Crystal, Space group, System, Theory, Remark, Result, measured
berndtite (tin disulfide), P3̄m1, "nanosheet, thickness of 4 layers", PBE+D2, -, calculated direct band gap 1.692 eV, bulk SnS2 (P-3m1): smallest direct gap = 2.88 eV (optical measurement)
Ta₂NbN₃, P6̄2c, "(101̄0) facet, 4.5 Å thick film", DFT (PBE), -, mean distance to the closest neighbouring atom 2.004 Å; height difference between the highest and lowest nuclei in the film 3.425 Å; minimum distance between any two atoms 1.972 Å, -
fluorite-type lanthanum dihydride, Fm3̄m, "neutral interstitial H, calculated in a cell of 48 atoms", r2SCAN+D3(BJ), -, "near-Fermi-level density of states (DOS, window half-width ≈ 0.4 eV) 0.280 states/eV per atom", -
TaMoAs₂I₂, Cm, "nanosheet, thickness 1 layer", PBE+D3(BJ), -, cleavage energy 0.90 J/m², -
MgSnAs₂, R3m, "(112̄0) facet, 6.5 Å thick film", RPBE, -, E_vac − E_VBM 4.80 eV, -
Mg₂TiGeO₆, R3, "neutral interstitial Cu atom, calculated in a cell of 40 atoms", DFT-LDA, doubtful, net magnetic moment of the simulation cell (spin only) 0.366 μ_B; maximum site-projected spin moment 0.093 μ_B, -
CoNiB, Fmmm, "(110) facet, 3.6 Å thick film", MACE-MPA-0 (machine-learned potential), -, surface energy per unit area 2.43 J/m², -
MnSnAs₂O₈, C2/m, -, PET-OMat-S (machine-learned potential), -, G_VRH 42.05 GPa; isotropic Young's modulus in the Voigt–Reuss–Hill (VRH) scheme 104.5 GPa, -